In the lab, GaP (wurtzite, P63mc) shows a band gap of 2.13 eV (nanostructure, 4 K).
Q: What does SCAN0 give for hexagonal gallium phosphide (+3.6% biaxial strain in the (10-10) plane, other dimensions held)?
A: The calculated band gap E<sub>g</sub> is 2.7 eV.

Task: estimate the HSE result for WC-type ZrSe.
Answer: DOS within ~0.2 eV of E<sub>F</sub> 0.070 states/eV per atom